{"compound": "As3Ca2CsRb4", "space_group": "I4/mmm, No. 139", "method": "HSE", "computed band gap [eV]": 0.37}
{"compound": "MoSi8TaTiV", "space_group": "Pmm2, No. 25", "method": "r²SCAN", "density of electronic states g(E) within roughly 0.4 eV on either side of the Fermi level [states/eV per atom]": 0.425}
{"compound": "InTe", "space_group": "R3m, No. 160", "system": "two-dimensional (2D) nanosheet, 1 layer", "method": "LDA", "computed smallest direct gap [eV]": 1.599, "expt.": "InTe (P63/mmc): band gap 1.8 eV (film, 2 layers, scanning tunnelling spectroscopy)"}
{"compound": "CInNbSc", "space_group": "P63mc, No. 186", "system": "(10-10) surface plane, 14.1 Å film", "method": "GGA-PBEsol", "density of electronic states g(E) within roughly 0.2 eV on either side of the Fermi level [states/eV per atom]": 0.588}
{"compound": "CrSe8Ta3", "system": "two-dimensional (2D) nanosheet", "method": "r²SCAN", "magnetic moment per atom [μB/atom]": 0.14}
{"compound": "Al2PSb", "space_group": "P-4m2, No. 115", "system": "Te atom occupying a Sb lattice site, 1 in 8", "method": "GGA-PBEsol", "remark": "doubtful: it includes the strain energy of another functional's geometry", "substitution energy [eV]": 0.06}
{"compound": "Mg2SnO4", "space_group": "Pbam", "system": "(010) surface, 9.8 Å film", "method": "GGA-PBE", "computed band gap [eV]": 2.97}
{"compound": "NiPdPt6Si8", "space_group": "Cm, No. 8", "method": "GGA-PBEsol", "average volume per atom [Å³/atom]": 14.5}
{"compound": "Co3Pd", "space_group": "Imm2, No. 44", "system": "(100) surface plane, 7.7 Å film", "method": "MEAM (force field)", "E_surf [J m-2]": 2.17}
{"compound": "N3Nb2Ta", "space_group": "Amm2, No. 38", "system": "(010) surface plane, 7.4 Å film", "method": "r²SCAN", "E_surf [J m-2]": 3.27}
{"compound": "Nb", "space_group": "Im-3m", "system": "(001) surface, 16.5 Å film", "method": "GGA-PBE", "E_surf [J m-2]": 2.33, "expt.": "Nb (Im-3m): mean surface energy 2.1 J/m² (high temperature, near melting point)"}
{"compound": "Ge2SnN4", "space_group": "R3m", "method": "r²SCAN", "computed band gap [eV]": 1.08}